First-principles data

Formula & Symmetry & System & Functional & Remark & Result & lab value \\
\hline
Li2MgPbSe3S & P1 & - & DFT (r2SCAN) & - & lowest optical phonon frequency at Γ (imaginary shown as negative) 65.11 1/cm; direction-averaged optical dielectric constant 5.821; isotropically averaged refractive index n(λ → ∞) 2.413 & - \\
SbAsO$_4$ & #109 & - & hybrid DFT (HSE06) & - & volume 12.4 Å³ per atom & SbAsO4 (P21/m): volume = 14.65 Å³/atom (diffraction) \\
ZrNi$_2$Sn intermetallic & #194 & - & MACE-MPA-0 (machine-learned potential) & - & ΔE$_f$ -0.56 eV per atom & - \\
Al$_3$In$_3$P$_2$Sb$_4$ & #156 & P = 6 GPa & GAM & - & lowest optical phonon frequency at Γ (imaginary shown as negative) 26.66 1/cm & - \\
NbW$_2$C$_2$Si & #8 & - & DFT (PBEsol) & - & lowest optical phonon frequency at Γ (imaginary shown as negative) 134.9 1/cm & - \\
Cu3Zn & I4/mmm & - & DFT (r2SCAN) & - & phonon contribution to the basal-plane electrical resistivity at room temperature 2.781 micro-ohm cm; phonon-limited electrical resistivity ρ$_c$ at room temperature 2.698 micro-ohm cm; EPC constant λ 0.201; electron mean free path (EMFP) at room temperature 25.57 nm & - \\
Zr3FeZn2 & P4/mmm & - & PBEsol+SOC & - & magnetic moment 0.08 Bohr magnetons per atom & - \\
SrNiO$_3$ (strontium nickelate) & #186 & - & DFT (r2SCAN) & without LO-TO splitting & highest Γ-point phonon frequency 678 1/cm & - \\
BaCuZnIn intermetallic & #160 & in the BaPtZnIn lattice & DFT (PBEsol) & - & bulk resistivity at room temperature 37.6 micro-ohm cm & - \\
AgAcPH & P4/nmm & - & DFT (PBEsol) & without LO-TO splitting & highest Γ-point phonon frequency 912 1/cm & - \\
Rh$_5$Cd intermetallic & #123 & +2.4% [110] uniaxial strain, lateral dimensions fixed & PET-OMAD-S (machine-learned potential) & - & lowest optical phonon frequency at Γ (imaginary shown as negative) 75.48 1/cm & - \\
lithium ruthenium arsenide LiRuAs & #189 & - & DFT (r2SCAN) & - & theoretical electronic band gap 0.00 eV & - \\